rev-vdW-DF2 run on B1 Ga1 N3 Y1 (Cmcm) finished: formation energy per atom = -0.65 eV per atom
GGA-PBE run on Nb1 O10 Ta2 V1 (Amm2) (remark: doubtful) finished: electron effective mass = 1.24 m_e
GGA-PBE run on ordered CdSe₀.₅Te₀.₅ (R3m), -3% biaxial strain in the (0001) plane finished: calculated energy band gap = 0.00 eV
MACE-MPA-0 (machine-learned potential) run on theta-TaN (P6̄m2) finished: ΔE (vs. P6̄2m phase) = -62.33 meV atom⁻¹
PBE+D3(BJ) run on W2MoReS8 (P-6m2) finished: magnetization M = 0.03 μ_B/atom
PBE+D3(BJ) run on ordered AlSe₀.₇₅S₀.₂₅ (P3m1) finished: elastic modulus C13 = 10.21 GPa, elastic modulus C33 = 35.66 GPa, elastic modulus C44 = 9.11 GPa, VRH Poisson's ratio = 0.248
GGA-PBE run on Se1 Sn1, sheet, +1% biaxial strain in its plane finished: reciprocal of the direction-averaged inverse hole effective mass = 0.176 m_e, strain energy = 1.357 meV atom⁻¹, mean in-plane 2D stress (positive = tensile) = 0.466 N/m
PBE+D3(BJ) run on ordered In₀.₅Ga₀.₅S (P6̄m2), +4.5% biaxial strain in the (0001) plane, other dimensions held finished: calculated energy band gap = 0.41 eV
GGA-PBE run on Ge2 Hf1 Ni3 Si2 (Pm), at 3 GPa finished: average DOS within approximately ±0.2 eV of the Fermi level = 0.465 states/eV per atom
LAK run on mitrofanovite Pt3Te4 (R-3m) finished: calculated energy band gap = 0.00 eV; vs lab value: band gap = 0 eV (trigonal layered mitrofanovite, metallic, no gap)
GGA-PBEsol run on Cd3Se3O10 (P21) finished: formation energy per atom = -1.01 eV per atom
DFT-LDA run on C3 Ge1 Pb4 (R3m) (remark: doubtful: it includes the strain energy of another functional's geometry) finished: formation energy per atom = 1.32 eV per atom
PET-OMat-S (machine-learned potential) run on Ag2 Pb3 (P3̄m1) (remark: without LO-TO splitting) finished: highest phonon wavenumber at q = 0 (without LO–TO splitting) = 89 cm⁻¹
DFT-LDA run on bridgmanite (MgSiO₃) (Pnma), +0.75% uniaxial strain along [100] finished: mean atomic volume = 8.1 Å^3/atom; vs lab value: unstrained MgSiO3 (Pnma): volume = 8.14 Å³/atom (298 K, diffraction)
r²SCAN run on wurtz-stannite Li₂CdSnS₄, +1.5% biaxial strain in the (010) plane finished: distance from Li to its farthest first-shell neighbor = 2.463 Å, strain perpendicular to the (010) plane = -1.491 %
PBE+D3 run on H1 I2 Na3 (P4/mmm) finished: mean atomic volume = 31.9 Å^3/atom
LAK run on O5 V2 (Cmmm), on the lattice of Ta2O5 finished: average DOS within approximately ±0.2 eV of the Fermi level = 0.222 states/eV per atom
r²SCAN run on CaC2-type BaO₂ finished: mean atomic volume = 16.6 Å^3/atom; vs lab value: volume = 16.33 Å³/atom (diffraction)
GGA-PBEsol run on Bi2 Ga1 Tl1 (P4/mmm) finished: average DOS within approximately ±0.2 eV of the Fermi level = 0.454 states/eV per atom
AM05 run on Ag2 La1 (P6/mmm) finished: mean atomic volume = 23.4 Å^3/atom
HSE06@PBE run on CuAu-ordered GaAlAs2 (P-4m2), -1.5% uniaxial strain along [100] finished: calculated energy band gap = 1.74 eV
rev-vdW-DF2 run on Sn3Si3C4Ge2 (P3m1), +1% uniaxial strain along [1-100] finished: unit cell dimension a = 3.375 Å, c lattice constant = 20.71 Å, ρ = 5.186 g cm⁻³, ⟨dNN⟩ = 2.086 Å, shortest bond length from C to its first coordination sphere = 1.795 Å, distance from C to its farthest first-shell neighbor = 2.102 Å
GGA-PBEsol run on ordered GaP₀.₅As₀.₅ (P3m1) finished: reciprocal of the direction-averaged inverse hole effective mass = 0.162 m_e
GGA-PBEsol run on ordered Cd₀.₅Zn₀.₅O (P4/nmm), on the lattice of GeZnO2 finished: ⟨dNN⟩ = 2.040 Å, ⟨d⟩ from the Cd site to its 4 NNs = 2.135 Å
r²SCAN run on O4 Pb1 Si1 (F4̄3m) finished: formation energy per atom = -1.62 eV per atom
GGA-PBEsol run on Ta2VOs (Fm-3m) finished: calculated energy band gap = 0.00 eV
GGA-PBE run on ordered Ge₀.₃Si₀.₇ (Cm) finished: mean atomic volume = 21.4 Å^3/atom
SevenNet-l3i5 (machine-learned potential) run on ordered In₀.₅Ga₀.₂₅Al₀.₂₅Sb (R3m) finished: bulk modulus B = 35 GPa
GGA-PBEsol run on Cr1 Na2 O2 (Immm) finished: magnetization M = 0.66 μ_B/atom
GGA-PBEsol run on N2 Sc1 Y1 (P3̄m1) (remark: without LO-TO splitting) finished: highest phonon wavenumber at q = 0 (without LO–TO splitting) = 598 cm⁻¹
GGA-PBE run on ordered CaZr₀.₅Ti₀.₅O₃ (Amm2), on the lattice of Sr2ZrTiO6 finished: electron effective mass = 0.79 m_e
GFN1-xTB (tight binding) run on ordered W₀.₇₅Mo₀.₂₅S₂ (P6̄m2), +2.25% biaxial strain in the (0001) plane, other dimensions held finished: reciprocal of the direction-averaged inverse hole effective mass = 0.666 m_e, strain energy = 12.11 meV atom⁻¹, mean biaxial stress (tension positive) = 4.790 GPa